DFT results

## rock-salt LiF
RPBE results
volume per atom: 8.9 Å3/atom
observed: volume 8.17 Å³/atom (diffraction)

## barium manganese lead arsenide BaMnPbAs in #44
vdW-DF-cx results
magnetic moment: 0.00 μB per atom

## V3GeS4O in #187
GGA-PBE results
magnetic moment: 0.73 μB per atom

## CdBi2O6 in P42/mnm
PW91 results
remark: doubtful: it includes the strain energy of another functional's geometry
ΔEf: -0.93 eV atom⁻¹

## Cd2ZnSe3 in Imm2
r²SCAN results
volume per atom: 26.6 Å3/atom

## HSnPO3, 2D sheet, in-plane uniaxial ε = +1.5%, ⊥ shortest lattice translation
r²SCAN results
electron effective mass: 1.58 mₑ

## lead indium oxide PbInO3 in #221
GGA-PBEsol results
remark: doubtful
density of states N(E) averaged over approximately EF ± 0.4 eV: 0.723 states/eV per atom

## MnP-type FeAs in Pnma
GGA-PBE results
volume per atom: 13.9 Å3/atom
observed: volume 13.81 Å³/atom (diffraction)

## indium gallium nitride InGaN2 in #26, -0.5% [001] uniaxial strain
GGA-PBE results
volume per atom: 13.7 Å3/atom

## rutile VO2
HSEsol results
calculated band gap: 0.00 eV
observed: VO2 (phase not stated): band gap 0.6 eV (approximate value)

## V6AlSiC4 in P-6m2
GGA-PBE results
remark: doubtful: it includes the strain energy of another functional's geometry
ΔEf: -0.56 eV atom⁻¹

## Ti-Ta compound TiTa in #166
rev-vdW-DF2 results
density of states N(E) averaged over approximately EF ± 0.2 eV: 1.510 states/eV per atom
average Fermi velocity: 4.149 10⁵ m/s
relative total energy (P-6m2 phase taken as zero): -8.35 meV per atom

## cubic BaZrO3 in #221, biaxially strained by +0.75% in the (001) plane
LDA results
volume per atom: 14.6 Å3/atom
observed: unstrained BaZrO3 (Pm-3m): volume 14.73 Å³/atom (diffraction)

## Al-Co-Ni compound AlCo2Ni in #11
PET-OMat-S (machine-learned potential) results
ΔEf: -0.21 eV atom⁻¹

## vanadium niobium carbide VNbC2 in #166
r²SCAN results
remark: doubtful: it includes the strain energy of another functional's geometry
ΔEf: -0.60 eV atom⁻¹

## magnesium zinc sulfide MgZn3S4 in #156, biaxially strained by +2% in the (0001) plane
HSEsol results
calculated lowest direct bandgap: 3.364 eV
observed: Zn0.75Mg0.25S (alloy, P63mc): band gap 3.95 eV (film, 300 K, optical transmission)

## Pb2SbNbO6 in #25
GGA-PBEsol results
a: 3.903 Å
unit cell dimension b: 5.976 Å
lattice constant c: 7.002 Å
density: 7.372 g/cm^3
⟨dNN⟩: 2.038 Å

## HfZr2V2N5 in R-3m
GGA-PBEsol results
volume per atom: 10.4 Å3/atom

## Ag-In-Sn compound AgInSn2 in #12
PET-OMAD-S (machine-learned potential) results
remark: doubtful
lowest ω_opt(Γ) (< 0 if imaginary): 21.31 cm-1

## lithium lead oxide Li2PbO2 in #15
HSE03 results
calculated band gap: 3.19 eV

## Zr2Sn2Te3Se5, 2D sheet
PW91 results
remark: doubtful: it includes the strain energy of another functional's geometry
ΔEf: -0.69 eV atom⁻¹

## potassium thallium aluminum fluoride KTlAl2F8 in #65, under biaxial strain of +2% in the (001) plane, other dimensions fixed
GGA-PBEsol results
directionally averaged hole effective mass (harmonic mean): 1.408 mₑ
elastic strain energy: 3.111 meV per atom
mean in-plane normal stress in the tension-positive convention: 2.372 GPa

## barium hafnium titanium oxide BaHfTi2O7 in #74, pressure: 8 GPa
MACE-MPA-0 (machine-learned potential) results
volume per atom: 12.1 Å3/atom

## niobium tungsten selenide NbW3Se8 in #25, biaxially strained by -2% in the (010) plane
PBE+D3(BJ) results
volume per atom: 19.5 Å3/atom